formula & space group & theory & result & experimental value \\
\hline
ordered Hf$_{0.25}$Zr$_{0.75}$N & P$\bar{6}$m2, hexagonal & DFT-r2SCAN & lowest optical phonon at the zone centre (negative if imaginary) 105.6 cm⁻¹ & - \\
GaP (gallium monophosphide) & - & DFT-PBEsol & volume 20.1 Å³ per atom & volume = 20.24 Å³/atom (diffraction) \\